potassium pyrosulfate (Imm2, #44)
functional: DFT (r2SCAN)
crystal density: 2.35 g/cm³
energy relative to competing phases: 61 meV atom⁻¹
crystal binding energy relative to isolated atoms: 4.25 eV/atom
experiment: K2S2O7 (C2/c): density = 2.512 g/cm³ (298 K)

calcium bisulfide (P-3m1, #164), orbitals: Ca H S
functional: r²SCAN+rVV10
Ca s-projected share of the lowest unoccupied states of the isolated monolayer: 5 %
proportion of calcium d states at the conduction-band edge of an isolated monolayer: 68 %
H s-projected share of the lowest unoccupied states of the isolated monolayer: 11 %
S s-projected share of the lowest unoccupied states of the isolated monolayer: 2 %
S p contribution to the monolayer conduction band minimum: 5 %

AlCoCe (Cmcm, #63)
functional: DFT (PBE)
cell volume per atom: 20.7 Å^3/atom

Bi<sub>5</sub>TiSm<sub>3</sub> (P6<sub>3</sub>/mcm, #193)
functional: r²SCAN+rVV10
E<sub>form</sub>: -0.83 eV/atom

Li<sub>2</sub>CsBr<sub>3</sub> (Cmcm, #63)
functional: r²SCAN+rVV10
E<sub>form</sub>: -1.83 eV/atom

Rb4Tl4ZnO5 (I-4)
functional: r²SCAN+rVV10
cell volume per atom: 24.8 Å^3/atom

NiBr2 (Pnnm), no spin
functional: r²SCAN+rVV10
crystal density: 4.80 g/cm³
crystal binding energy relative to isolated atoms: 2.97 eV/atom
experiment: NiBr2 (R-3m): cohesive energy = 2.96 eV per atom (heats of formation); NiBr2 (trigonal, R-3m): density = 5.098 g/cm³

inverse spinel cobalt ferrite (P4<sub>1</sub>22, #91)
functional: r²SCAN+U
E<sub>form</sub>: -1.60 eV/atom
experiment: CoFe2O4 (Fd-3m): formation enthalpy = -1087.4 kJ/mol (298 K)

bismuth triiodide (Pnma, #62)
functional: r²SCAN+D4
cell volume per atom: 42.1 Å^3/atom
experiment: BiI3 (R-3): volume = 42.23 Å³/atom (diffraction)

HgCsI<sub>3</sub> (P4/mbm, #127)
functional: r²SCAN+rVV10
E<sub>form</sub>: -0.91 eV/atom

Pd<sub>2</sub>I<sub>5</sub>Br (Cc, #9)
functional: r²SCAN+rVV10
cell volume per atom: 31.6 Å^3/atom

cubic cesium lead bromide
functional: r²SCAN+rVV10
net magnetic moment μ: 0.00 Bohr magnetons per atom